DFT results

## HgSb4S8 in C2/c
PBEsol results
average volume per atom: 23.1 Å³ per atom
measured: volume 24.06 Å³/atom (diffraction)

## gray As in R-3m
HSEsol results
remark: it relaxed far from the starting structure
average volume per atom: 27.1 Å³ per atom
measured: volume 21.53 Å³/atom (diffraction)